orthorhombic Ag14GaGe in Amm2 | DFT (r2SCAN) | lattice constant a: 9.393 Å | lattice parameter b: 5.890 Å | unit-cell parameter c: 9.984 Å
tetragonal Rb2TeI6, neutral V_I defect (5-fold site), 36-atom supercell | DFT (r2SCAN) | calculated widest gap in the density of states around E_F: 0.808 eV | calculated highest occupied to lowest unoccupied eigenvalue gap: 0.808 eV; vs lab value: undoped Rb2TeI6 (P4/mnc): optical gap = 1.46 eV (300 K, diffuse reflectance)
tetragonal VCr2Mn in I4/mmm, (100)-oriented surface, t_film = 6.0 Å | PET-OMat-S (machine-learned potential) | E_surf: 3.04 J/m^2
monoclinic Li2CdSiTe3Se in Cm | DFT (r2SCAN) | volume: 28.8 Å^3/atom
vacancy-ordered double perovskite Cs2TeBr6 in Fm-3m | OFR2 (remark: doubtful: it includes the strain energy of another functional's geometry) | ΔH_f: -1.32 eV/atom
tetragonal V2W in I4/mmm, Ti_V defect, 1 of 18 replaced | DFT-PBEsol | substitution energy E_sub: 0.28 eV
TlFeS2 in C2/m, neutral Tl interstitial, 32-atom cell | DFT (r2SCAN) | DOS spin polarization near E_F: 81.75 % | net μ_spin per cell: 25 Bohr magnetons | largest on-site spin moment: 2.779 Bohr magnetons
monoclinic Pd2As in Cc, neutral Pd_As defect (8-fold site), 36-atom supercell | SOGGA | near-Fermi-level density of states (DOS, window half-width ≈ 0.4 eV): 0.481 states/eV per atom
tetragonal Ti5Se4 in I4/m | OFR2 | near-Fermi-level density of states (DOS, window half-width ≈ 0.2 eV): 0.755 states/eV per atom
monoclinic CaMoSiO5 in C2/c | PBEsol+DMFT | largest lasting magnetic moment of any d shell in the paramagnetic regime: 1.595 Bohr magnetons | max. d-shell μ_inst: 2.102 Bohr magnetons
monoclinic Tl4Ga4S6TeSe in Cm | DFT-PBEsol | electron effective mass m*: 0.21 m_e
chalcopyrite CuAlS2 in I-42d, Sb substituting for Cu, 1 in 10 | DFT (LDA) | calculated widest gap in the density of states around E_F: 0.834 eV | calculated highest occupied to lowest unoccupied eigenvalue gap: 0.834 eV; vs lab value: undoped CuAlS2 (chalcopyrite, I-42d): band gap = 3.49 eV
tetragonal MgHfZrPd in P4mm, (110)-oriented surface, t_film = 13.8 Å | HISS | calculated electronic band gap: 0.00 eV
orthorhombic Co4Ni3 in Immm, (100)-oriented surface, t_film = 4.9 Å | vdW-DF2 (remark: doubtful: it includes the strain energy of another functional's geometry) | E_surf: 1.79 J/m^2
monoclinic Hf4ZrS8Te2 in C2/m, 2D sheet, 2-layer slab | r²SCAN+D3(BJ) | ionisation energy: 5.22 eV
monoclinic Sr2Ca6Si3Ge in Pm | DFT-PBEsol | electron effective mass m*: 0.19 m_e
trigonal Yb6O6Se2S in P-31m | DFT-PBEsol | directional harmonic mean hole mass ⟨1/m_h*⟩⁻¹: 0.642 m_e | modulus of rigidity (Hill average): 74.89 GPa | VRH Young's modulus: 189.4 GPa | max. Γ phonon freq. (computed cell): 525.2 1/cm | optical transition energy (median): 7.075 eV | ΔE_mix vs. P-3m1 Yb2O2Se and P-3m1 Yb2O2S: 4.956 meV/atom
orthorhombic Mo3WS8 in Imm2 | evGW0@r²SCAN | calculated electronic band gap: 1.43 eV
Ga6N3As2Sb in Cm, Sn substituting for Ga (site 4 of 6), 1 in 18 | optPBE-vdW (remark: doubtful: it includes the strain energy of another functional's geometry) | substitution energy E_sub: 0.29 eV
Ti2CrCo in P4/mmm, (110) surface, 4.2 Å film | DFT (r2SCAN) | E_surf: 2.30 J/m^2
α-quartz GeO2 in P3121, Bi substituting for Ge, 1 in 9 | MACE-MPA-0 (machine-learned potential) | substitution energy E_sub: 2.78 eV
hexagonal Mg2Cu3P in P63/mmc, Cd_Mg defect, 1 of 12 replaced | r²SCAN+D3(BJ) | substitution energy E_sub: 0.68 eV
orthorhombic WRh5 in Amm2 | DFT-PBEsol | bulk modulus B: 304 GPa
hexagonal Ca3Mg2Au3 in P63/mcm, neutral Au_Mg defect, 32-atom supercell, elemental reference states | hybrid DFT (HSE06) (remark: doubtful: it includes the strain energy of another functional's geometry) | formation energy: -0.22 eV